{"formula": "Li5BeAsS2", "sg": "P3m1, No. 156", "xc": "r²SCAN", "magnetic moment [μ_B/atom]": 0.0}
{"formula": "Nb9Se", "sg": "Cmcm, No. 63", "xc": "r2SCAN+rVV10", "volume [A^3/atom]": 18}
{"formula": "K2PdAs2", "sg": "Cmcm", "xc": "r²SCAN", "magnetic moment [μ_B/atom]": 0.0}
{"formula": "double perovskite Ba2CoMoO6", "xc": "r2SCAN+U", "volume [A^3/atom]": 13, "measured": "volume = 13.22 Å³/atom (diffraction)"}
{"formula": "Mg2HfSe4", "sg": "Cmmm, No. 65", "xc": "r²SCAN", "calculated density [g/cc]": 5.51, "decomposition energy ΔE_d (compound minus competing phases) [meV atom⁻¹]": 26, "atomisation energy per atom [eV/atom]": 4.32}
{"formula": "Cs2HgSiTe4", "sg": "I-42m, No. 121", "xc": "r2SCAN+rVV10", "calculated density [g/cc]": 5.56, "decomposition energy ΔE_d (compound minus competing phases) [meV atom⁻¹]": 0, "atomisation energy per atom [eV/atom]": 2.82}
{"formula": "CsSrBr3", "sg": "Cmcm", "xc": "HSE06", "calculated minimum direct band gap [eV]": 5.78}
{"formula": "KCuO", "sg": "I4/mmm", "xc": "HSE06", "magnetic moment [μ_B/atom]": 0.0}
{"formula": "Cs2LaBiS4", "sg": "R-3m, No. 166", "xc": "r2SCAN+rVV10", "volume [A^3/atom]": 31}
{"formula": "W2SeS2Cl", "sg": "Pmm2, No. 25", "xc": "r2SCAN+rVV10", "formation enthalpy [eV/atom]": -0.4}
{"formula": "MnGeO3", "sg": "R3c, No. 161", "case": "double counting: following, kelvin: 600", "xc": "PBEsol+DMFT at 600 K, paramagnetic", "PM-phase electronic gap within DMFT [eV]": 2.7, "largest dynamically screened local magnetic moment along a single axis in the paramagnetic phase (DMFT) [μB]": 4.9, "largest equal-time local moment along one axis in DMFT [μB]": 4.87}
{"formula": "Mn2IrAu2", "sg": "I4/mmm", "xc": "r²SCAN", "bulk modulus B [GPa]": 155}
{"formula": "RbGeCl3", "sg": "Ama2, No. 40", "xc": "HSEsol", "volume [A^3/atom]": 31, "measured": "RbGeCl3 (P21/m): volume = 30.86 Å³/atom (diffraction)"}
{"formula": "TlZrSe2", "sg": "P6_3/mmc, No. 194", "xc": "r²SCAN", "magnetic moment [μ_B/atom]": 0.0}
{"formula": "Cd(OH)Cl", "sg": "P63mc", "xc": "r2SCAN+rVV10", "volume [A^3/atom]": 15, "measured": "volume = 14.87 Å³/atom (diffraction)"}
{"formula": "CaPtF6", "sg": "R-3m, No. 166", "xc": "HSE06", "magnetic moment [μ_B/atom]": 0.0}